Computed values

At the DSH level, Cu1 K1 Mg1 Se2 (space group P2/c) shows a calculated E_g of 4.18 eV.
According to PBEsol, CuSb2 (space group Pnnm) has a heat of formation of 0.05 eV per atom.
At the HSE06 level, Hg2 Mg1 S4 Se2 Zn3 (space group Pm) shows a theoretical density of 5.372 g/cm^3, a mean NN distance of 2.433 angstrom, a cell length a of 6.976 angstrom, a b of 4.023 angstrom, a unit-cell parameter c of 10.27 angstrom and a lattice parameter β (conventional cell) of 103.1 °.
According to PBEsol+D3(BJ), Na2PbI4 (space group Cmmm) (remark: doubtful: it includes the strain energy of another functional's geometry) has a heat of formation of -1.29 eV per atom.
At the v2-sregTM level, Cl2 Fe2 O1 S2 Sr2 (space group I4/mmm) (-1% strain applied along the [001] axis) shows a calculated E_g of 0.00 eV.
At the LDA level, C1 V4 (space group I41/amd) shows a calculated E_g of 0.00 eV.
At the LDA level, Ag10 Au1 Pt1 (space group Fmmm) (remark: doubtful: it includes the strain energy of another functional's geometry) shows an E_mix (ref. Ag5Pt and Ag5Au, both Pmmm) of -2.135 meV atom⁻¹.
At the HSE06 level, SiGe (space group P3m1) shows a lowest q = 0 optical phonon frequency ν_opt (minus sign if imaginary) of 61.98 1/cm.
At the PBEsol level, Cd1 Pb3 Te4 (space group Pmmm) (biaxial ε_∥ = -2%, (001) plane) (remark: without LO-TO splitting) shows a highest phonon wavenumber at q = 0 (without LO–TO splitting) of 115 1/cm.
According to HISS, Al5As3Sb2 (space group R3m) (on the lattice of Ga5As3Sb2) has a calculated E_g of 1.59 eV.
At the PBEsol level, NiSi (space group P63/mmc) shows a cell volume per atom of 14.9 Å^3/atom. Measurements on NiSi (Pnma) find a volume of 12.09 Å³/atom (diffraction).
According to HSE06, dizirconium carbide (Zr2C) (space group P-3m1) (remark: doubtful) has a mean Fermi velocity ⟨v_F⟩ of 4.303 10⁵ m/s.
At the optB86b-vdW level, Ag1 In1 Mg1 Se3 (space group Cm) (remark: doubtful: the gap is so narrow that the bands may be inverted) shows a m_h* (harmonic average over directions) of 0.852 m_0.
According to HSE06+BSE, C1 O4 Si1 (space group C2221) has an E_B of the lowest-lying direct exciton of 1.070 eV, an energy of the lowest optically active exciton of 7.662 eV and a BSE refractive index at 589 nm of 1.691.
At the LDA level, Cs3 H4 K1 O4 (space group P1) (remark: doubtful: it includes the strain energy of another functional's geometry) shows a heat of formation of -1.55 eV per atom.
According to r²SCAN, Cd1 Sb2 (space group I4122) (biaxial ε_∥ = -1.5%, (110) plane) has a lowest q = 0 optical phonon frequency ν_opt (minus sign if imaginary) of 36.36 1/cm.
According to PBEsol, Ge6 S1 Te5 (space group C2/m) has a Ge-site bond length averaged over the 6 nearest neighbours of 2.909 angstrom.
According to HSE06, herzenbergite (tin(II) sulfide) (biaxial ε_∥ = -3%, (001) plane) has a lowest q = 0 optical phonon frequency ν_opt (minus sign if imaginary) of 43.05 1/cm.
According to PBEsol, Cs1 Cu3 Se2 (space group P-3m1) has a long-wavelength index of refraction (isotropic average) of 2.396.
At the HSE06 level, Be1 Cd1 Se2 (space group Cm) (-2.25% biaxial (010) strain at constant perpendicular cell length) shows a calculated E_g of 2.74 eV.
At the optB88-vdW level, CsKH2 (space group R3m) (remark: without LO-TO splitting) shows a highest phonon wavenumber at q = 0 (without LO–TO splitting) of 775 1/cm.
According to PBEsol, Al4 As4 Ga1 Sb1 (space group Imm2) (remark: without LO-TO splitting) has a highest phonon wavenumber at q = 0 (without LO–TO splitting) of 372 1/cm.
At the PBEsol level, TiV2MoO6 (space group R3) (-2.4% biaxial strain in the (11-20) plane) shows a cell volume per atom of 9.8 Å^3/atom.
At the r²SCAN level, B6 Mo2 Nb3 W1 (space group C2) shows a density of states within about 0.4 eV of the Fermi energy of 0.346 states/eV per atom.